DFT results

formula  space group  method  remark  result  experiment
Cs5 P5 Se12  P-4, no. 81  optB86b-vdW  -  lattice constant a 13.792 Å; lattice constant c 7.539 Å  a = 13.968, c = 7.546 Å (292 K, diffraction)
filled skutterudite CeFe4P12  Im-3, no. 204  AM05  -  lattice constant a 7.674 Å  a = 7.792 Å (filled skutterudite, cubic, single crystal, 297 K, X-ray azimuthal scan of 002 reflection)
A15 trivanadium silicide  -  r²SCAN+D4  -  spin moment of V 0.18 μB  -
normal spinel magnesium aluminate  -  BLYP  the highest polar mode's  TO phonon at Γ 629 cm⁻¹  -
zincblende gallium arsenide  -  r2SCAN  -  static dielectric constant 13.6  static permittivity 13.1 (zincblende, 298 K)
B1 rubidium hydride  -  LAK  -  volume 26.4 Å³ per atom  volume 27.50 Å³/atom (diffraction)
PbTaSe2  P-6m2  r2SCAN  -  formation energy -0.77 eV per atom  -
MoI2 (molybdenum diiodide)  Cmce, no. 64  AM05  it relaxed far from the starting structure  lattice constant a 17.890 Å; lattice constant b 12.749 Å; lattice constant c 12.742 Å  a = 15.803, b = 12.562, c = 12.562 Å (diffraction, on the paper's own axes)